Simulation summary

We ran PET-OMat-S (machine-learned potential) on CsHAs₂MoO₉ [P2₁/c, monoclinic] (remark: without LO-TO splitting) and found that its highest optical phonon frequency at Γ is 2671 cm⁻¹.

We ran MACE-MPA-0 (machine-learned potential) on Sc₅Pt₄Mg [P4/mmm, tetragonal] (remark: without LO-TO splitting) and found that its highest optical phonon frequency at Γ is 249 cm⁻¹.

When MnAu₅ [Cmmm, orthorhombic] is calculated with MACE-MPA-0 (machine-learned potential) (remark: without LO-TO splitting), the highest optical phonon frequency at Γ is 149 cm⁻¹.

We ran HSE06+D3(BJ) on C₂N₂O₆S₂ [C2/c, monoclinic] (external pressure of 3 GPa) (remark: without LO-TO splitting) and found that its highest optical phonon frequency at Γ is 1796 cm⁻¹.

When XeF₂ [I4/mmm, tetragonal] (external pressure of 8 GPa) is calculated with DFT-LDA (remark: without LO-TO splitting), the highest optical phonon frequency at Γ is 513 cm⁻¹.

When HfPdCuIn [F4̄3m, cubic] is calculated with PET-OMat-S (machine-learned potential) (remark: without LO-TO splitting), the highest optical phonon frequency at Γ is 153 cm⁻¹.

When CuAlSeS [P4̄, tetragonal] is calculated with PET-MAD-S 1.6 (machine-learned potential) (remark: without LO-TO splitting), the highest optical phonon frequency at Γ is 427 cm⁻¹.

When orthorhombic BeSiN₂ (uniaxially strained by -2.4% along [010]) is calculated with GGA-PBEsol (remark: without LO-TO splitting), the highest optical phonon frequency at Γ is 943 cm⁻¹.

When Cu2SnSiH12 [P-1] is calculated with SevenNet-0 (machine-learned potential) (remark: without LO-TO splitting), the highest optical phonon frequency at Γ is 2246 cm⁻¹.

We ran GGA-PBEsol on ZnMnSi [P4/nmm, tetragonal] (remark: not the ground state; without LO-TO splitting) and found that its highest optical phonon frequency at Γ is 385 cm⁻¹.

We ran PET-MAD-S 1.6 (machine-learned potential) on Cs₂PbCl₅Br [I4mm, tetragonal] (remark: without LO-TO splitting) and found that its highest optical phonon frequency at Γ is 263 cm⁻¹.

We ran MACE-MPA-0 (machine-learned potential) on SnPb2Si13 [P-42m] (remark: without LO-TO splitting) and found that its highest optical phonon frequency at Γ is 408 cm⁻¹.

When CoNi₂In [I4̄m2, tetragonal] is calculated with SevenNet-l3i5 (machine-learned potential) (remark: doubtful: it relaxed to a cell whose proportions differ from the given one's by over 8%; without LO-TO splitting), the highest optical phonon frequency at Γ is 236 cm⁻¹.

We ran PET-MAD-S 1.6 (machine-learned potential) on PdGaCl₆ [P1̄, triclinic] (remark: without LO-TO splitting) and found that its highest optical phonon frequency at Γ is 318 cm⁻¹.

We ran GGA-PBEsol on Sc2AuIn8 [P4/mmm] (remark: without LO-TO splitting) and found that its highest optical phonon frequency at Γ is 178 cm⁻¹.

We ran SevenNet-l3i5 (machine-learned potential) on CaBi₂SnO₆ [R3, rhombohedral] (remark: without LO-TO splitting) and found that its highest optical phonon frequency at Γ is 572 cm⁻¹.

We ran GGA-PBEsol on Ga₂AlAs₃ [I4̄m2, tetragonal] (remark: without LO-TO splitting) and found that its highest optical phonon frequency at Γ is 373 cm⁻¹.

We ran PET-OMat-S (machine-learned potential) on Ru2Ni3 [Immm] (remark: without LO-TO splitting) and found that its highest optical phonon frequency at Γ is 248 cm⁻¹.

When TaCu₃Al [Cmcm, orthorhombic] is calculated with GGA-PBEsol (remark: without LO-TO splitting), the highest optical phonon frequency at Γ is 297 cm⁻¹.

When Cu5Co6Ga [Cmmm] is calculated with GGA-PBEsol (remark: without LO-TO splitting), the highest optical phonon frequency at Γ is 282 cm⁻¹.

We ran GGA-PBEsol on Y₅NiTe₄ [I4/m, tetragonal] (remark: without LO-TO splitting) and found that its highest optical phonon frequency at Γ is 189 cm⁻¹.

We ran PET-OMat-S (machine-learned potential) on NbFe₂Al [P4/mmm, tetragonal] (remark: without LO-TO splitting) and found that its highest optical phonon frequency at Γ is 380 cm⁻¹.

We ran PET-OMat-S (machine-learned potential) on Co₄Fe₅Ni [P2/m, monoclinic] (remark: without LO-TO splitting) and found that its highest optical phonon frequency at Γ is 289 cm⁻¹.

We ran PET-OMat-S (machine-learned potential) on Ca₂GeAs₂ [Cmc2₁, orthorhombic] (remark: without LO-TO splitting) and found that its highest optical phonon frequency at Γ is 239 cm⁻¹.

When BaEuAg2Cu2Ge4 [C222] is calculated with SevenNet-0 (machine-learned potential) (remark: without LO-TO splitting), the highest optical phonon frequency at Γ is 195 cm⁻¹.

When Sr₄Hg₅La [P4/mmm, tetragonal] is calculated with GGA-PBEsol (remark: without LO-TO splitting), the highest optical phonon frequency at Γ is 118 cm⁻¹.

We ran PET-OMat-S (machine-learned potential) on TiCr₂Ga₅ [I4/mmm, tetragonal] (remark: not the ground state; without LO-TO splitting) and found that its highest optical phonon frequency at Γ is 247 cm⁻¹.

We ran MACE-MPA-0 (machine-learned potential) on ordered Sn₀.₂Ge₀.₂Si₀.₆ [C2/m, monoclinic] (remark: without LO-TO splitting) and found that its highest optical phonon frequency at Γ is 396 cm⁻¹.

When Y4NO3 [Pm-3m] is calculated with SevenNet-l3i5 (machine-learned potential) (remark: without LO-TO splitting), the highest optical phonon frequency at Γ is 374 cm⁻¹.

When rutile MgF₂ is calculated with r²SCAN (remark: without LO-TO splitting), the highest optical phonon frequency at Γ is 518 cm⁻¹. In the lab, MgF2 (P42/mnm) shows a highest zone-centre phonon of 511.2 cm⁻¹ (rutile, single crystal, 300 K, Raman spectroscopy).

We ran r²SCAN on Au2GaPb2 [Cmc21] (remark: without LO-TO splitting) and found that its highest optical phonon frequency at Γ is 205 cm⁻¹.

We ran optB88-vdW on KTaSe₂ [P6₃/mmc, hexagonal] (remark: without LO-TO splitting) and found that its highest optical phonon frequency at Γ is 255 cm⁻¹.